First-principles data

BiGaLi2 (Fm-3m, No. 225)
functional: r²SCAN with spin-orbit coupling
E_inv (r2SCAN, negative for inverted bands): -0.24 eV

WNbCsO6 (Ima2, No. 46)
functional: r²SCAN
hydrostatic piezoelectric charge coefficient: 5.6 pC/N
algebraically smallest principal piezoelectric strain constant under a polar-axis field: -28.9 pC/N
largest shear component of the piezoelectric tensor d_ij: 111.6 pC/N
largest squared coupling factor of the thickness-shear mode: 37.1 %

TcZr2 (I4/mmm, No. 139)
functional: GGA-PBEsol
mass density: 8.27 g/cm^3
density of states at the Fermi energy: 1.11 per eV per atom

TiO2 (P21/c)
functional: r²SCAN
low-frequency dielectric constant: 181.1
experiment: TiO2 (phase not stated): static permittivity 85 (at 1 MHz)

AlInN2 (Pmc2_1, No. 26)
functional: DD-RSH-CAM with spin-orbit coupling
theoretical minimum direct energy gap less the fundamental gap with the dielectric-dependent range-separated hybrid DD-RSH-CAM: 0.00 eV

KMgHF2 (P4/mmm)
functional: r²SCAN+rVV10
magnetization M: 0.00 μ_B/atom

BeAl2S4 (I-4)
functional: r²SCAN, of the electrons alone
index of refraction (n): 2.169
birefringence: 0.006

NaOH (Cmcm, No. 63)
functional: r²SCAN
electronic contribution to the dielectric constant: 2.32
lowest Γ-point optical vibrational wavenumber: 123 cm-1
maximum phonon frequency ω_max at Γ (with NAC): 3698 cm-1

Tl3HgF3 (Cm)
functional: optB86b-vdW
V/N: 22.5 A^3/atom

SnLa2Te (R-3m, No. 166)
functional: GGA-PBE
magnetization M: 0.00 μ_B/atom

KGeTe (Cmcm, No. 63), wavelength: 633, thickness: 10
functional: PBEsol, for the best-conducting or the mean polarisation
E_pl of the lowest plasmon mode (best-conducting or average polarization): 11.16 eV

Y4B5C4 (Immm, No. 71)
functional: r²SCAN with the coupling to phonons
linear specific heat coefficient at the r2SCAN level: 16.93 mJ/(mol K²)

BN (Imm2, No. 44)
functional: r²SCAN, of the electrons alone
birefringence: 0.441
index of refraction (n): 1.832
experiment: BN (hexagonal layered (hBN), P63/mmc): size of the birefringence 0.9 (single crystal, at 250 nm, optically negative, imaging spectroscopic ellipsometry); BN (phase not stated): refractive index 2.117 (at 589 nm, cation coordination 4, mean if anisotropic)

Sm2Ce5O13 (R3m, No. 160)
functional: r²SCAN
mass density: 7.06 g/cm^3
energy relative to competing phases: 38 meV per atom

Ga2Be2O5 (P2_1, No. 4)
functional: r²SCAN
formation energy: -2.42 eV per atom

Sr2K4Sb2O (I4/mmm, No. 139)
functional: r²SCAN+rVV10
theoretical bandgap: 1.46 eV